DFT results

compound, symmetry, case, method, computed bandgap [eV], expt.
delafossite-type copper tantalum nitride, -, "(101̄0) plane strained biaxially by +1.6%, remaining dimensions unchanged", RPBE+U, 0.84, "unstrained CuTaN2 (delafossite, R-3m): band gap = 1.5 eV (powder, diffuse reflectance)"
tantalum pentoxide, Pmm2, -, HSE06@PBE, 3.87, Ta2O5 (phase not stated): band gap = 4.1 eV (approximate value)
LiScS2, P3m1, +1% biaxial strain in the (0001) plane, optB86b-vdW, 0.85, -
Zn3MoN4, Pmc21, -, WC, 0.38, -
BaPbNb₂O₆, P4/mmm, -, LDA+U, 0.00, -
ZrTiN₂, P4/mmm, (001)-plane biaxial strain: +2.4%, r2SCAN meta-GGA, 0.00, -
Li₂SrTaNbO₇, P4/nmm, -, DFT (PBEsol), 1.58, -
W₃Nb₂, C2/m, -, TPSS, 0.00, -